Within HSE06, CdAs2O6 (P-31m) is found to have a calculated VBM–CBM gap of 4.3 eV.
Within r²SCAN, C3 Sc1 Zr2 (P-3m1) is found to have a formation energy of -0.8 eV atom⁻¹.
Within r²SCAN, olivine-type Cd2GeO4 is found to have a cell volume per atom of 14 Å^3/atom. As measured, Cd2GeO4 (Pnma) has a volume of 13.54 Å³/atom (diffraction).
Within GGA-PBEsol, Pd2 Ta1 (Immm) is found to have a D_calc of 14.28 g/cm³ and a DOS(EF) of 0.59 per eV per atom.
Tl2Sr2CuO6 (I4/mmm) was studied in r²SCAN, where its D_calc equals 7.72 g/cm³, its E_coh equals 4.24 eV atom⁻¹ and its DOS(EF) equals 0.115 per eV per atom.
CuTi4N3 (P63/mmc) was studied in r²SCAN, where its root-mean-square band velocity at EF equals 3.55 10⁵ m/s.
Li2 S6 Ti3 (R-3) was studied in r2SCAN+rVV10, where its cell volume per atom equals 17 Å^3/atom.
Within PBEsol, Reuss's bound at 300 K, Er1 Ga4 (Imma) is found to have a PBEsol-calculated K_Reuss at 300 K of 73.7 GPa.